DFT results

AgCu2Ni (space group R3m, #160), -1% uniaxial strain along [0001] by GGA-PBE => average Poisson strain 0.284 %
As3Ga2Sb (space group Imm2, #44) by SCAN (remark: doubtful: it includes the strain energy of another functional's geometry) => formation energy -0.04 eV atom⁻¹
hexagonal WC (space group P-6m2), +3% biaxial strain in the (0001) plane by GGA-PBEsol => volume 10.9 Å3/atom; vs experiment: unstrained WC (P-6m2): volume 10.38 Å³/atom (300 K, diffraction)
C2SiSn (space group P3m1, #156), P3m1 order with 12% unlike pairs by PET-OMAD-S+D3(BJ) (machine-learned potential) => volume 12.8 Å3/atom
O7SnSr3V (space group I4mm, #107) by PBE+U => magnetic moment 0.00 μB/atom
H2LiZn (space group P4/mmm, #123) by vdW-DF => formation energy 0.00 eV atom⁻¹
BiKTl2 (space group Fm-3m, #225) by GGA-PBE => density of states N(E) averaged over approximately EF ± 0.2 eV 0.135 states/eV per atom, average Fermi velocity 5.020 10⁵ m/s
Bi2FeO6Ru (space group R3, #146), +1.6% biaxial strain in the (0001) plane by GGA-PBE => a 5.755 Å, c-axis length 13.52 Å, crystallographic density Dx 8.618 g/cm3, average distance from each atom to its closest neighbor 2.099 Å, shortest Fe nearest-neighbour distance 2.001 Å, distance from iron to the furthest atom in its first coordination sphere 2.196 Å
As2Ga4PSb (space group I-42m, #121) by PET-OMAD-S (machine-learned potential) => lowest ω_opt(Γ) (< 0 if imaginary) 74.36 cm^-1
RbCr3P5O19 (space group Cm) by r²SCAN => maximum atom-resolved spin moment 2.390 μB
Ga4Se3Te (space group P3m1, #156), -2.4% uniaxial strain along [11-20] by vdW-DF-cx => reciprocal of the direction-averaged inverse hole effective mass 0.249 m₀, strain energy per atom 3.856 meV per atom, uniaxial tensile stress (negative in compression) -2.030 GPa
sodium hydroxide (space group Pbcm, #57), -0.75% biaxial strain in the (010) plane by mBJ (remark: doubtful) => reciprocal of the direction-averaged inverse hole effective mass 2.362 m₀
Bi2MnSr (space group P4/nmm, #129) by GGA-PBEsol => maximum atom-resolved spin moment 3.717 μB; vs experiment: Bi2MnSr (I4/mmm): ordered moment 3.75 μB (single crystal, for Mn, 10 K, single-crystal neutron diffraction)
B2 GaRu by r²SCAN => density of states N(E) averaged over approximately EF ± 0.2 eV 0.832 states/eV per atom, average Fermi velocity 5.122 10⁵ m/s
NbRu6Ta (space group P4/mmm, #123), -1.6% biaxial strain in the (001) plane by GGA-PBE => calculated band gap 0.00 eV
CuS2Zn (space group C2/m, #12) by GGA-PBE => density of states N(E) averaged over approximately EF ± 0.2 eV 0.330 states/eV per atom, average Fermi velocity 5.731 10⁵ m/s
Mo2W (space group Fmmm, #69), +1% uniaxial strain along [010] by GGA-PBE => calculated band gap 0.00 eV
MgNi3O4 (space group R-3m, #166), +1.2% biaxial strain in the (11-20) plane by GGA-PBEsol => relative change in the (11-20) interplanar spacing -1.044 %
Cu2O7Ta2 (space group C2, #5) by rSCAN (remark: doubtful: it includes the strain energy of another functional's geometry) => formation energy -2.08 eV atom⁻¹
lithium metaborate (space group I-42d, #122) by GGA-PBE => volume 7.3 Å3/atom; vs experiment: LiBO2 (P21/c): volume 9.26 Å³/atom (diffraction)
Pb3S2Te (space group P-3m1, #164) by PET-MAD-S 1.6 (machine-learned potential) (remark: without LO-TO splitting) => highest-frequency Γ mode without LO–TO splitting 211 cm^-1
Ag3CuI4 (space group P-43m, #215), +0.8% biaxial strain in the (110) plane by MACE-MPA-0 (machine-learned potential) => strain energy per atom 0.530 meV per atom, average in-plane stress (tensile positive) 0.310 GPa
γ-Li3AsO4 (space group Pnma) by HSE06@PBE => calculated band gap 6.03 eV
Ge7Pb (space group P3m1, #156) by GGA-PBE => density of states N(E) averaged over approximately EF ± 0.2 eV 0.121 states/eV per atom
Ga2NSb (space group P-4m2, #115) by GGA-PBE => average Fermi velocity 6.138 10⁵ m/s
CrCoBr4 (space group Cmmm), at 4 GPa by r²SCAN => density of states N(E) averaged over approximately EF ± 0.2 eV 0.435 states/eV per atom, spin polarization around the Fermi energy 100 %, maximum atom-resolved spin moment 3.210 μB
GeO6RuSr2 (space group I4/m, #87) by GGA-PBEsol => formation energy -2.10 eV atom⁻¹
Ba4Bi2NP (space group Amm2, #38) by r²SCAN => crystallographic density Dx 5.859 g/cm3, average distance from each atom to its closest neighbor 3.005 Å, a 5.903 Å, lattice parameter b 4.236 Å, c-axis length 22.95 Å, first-shell ⟨d⟩ at the Ba site 2.983 Å
strontium stannate (space group R-3, #148), -2% uniaxial strain along [0001] by GGA-PBE => calculated band gap 2.92 eV; vs experiment: unstrained SrSnO3 (Pnma): band gap 4.1 eV
MnPSe3 (space group R-3) by DFT-LDA => maximum atom-resolved spin moment 3.965 μB; vs experiment: ordered moment 4.74 μB (for Mn, 4.2 K, neutron powder diffraction)
SrPbTi2O6 (space group Amm2), -3% biaxial strain in the (001) plane by GGA-PBEsol => distance from lead to the furthest atom in its first coordination sphere 2.442 Å, relative change in the (001) interplanar spacing 11.73 %
Ba2O6TiZr (space group Fm-3m, #225) by GGA-PBEsol => lowest ω_opt(Γ) (< 0 if imaginary) 109.8 cm^-1, average electronic part of the relative permittivity 5.683, long-wavelength index of refraction (isotropic average) 2.384, birefringence (ne − no) 0.000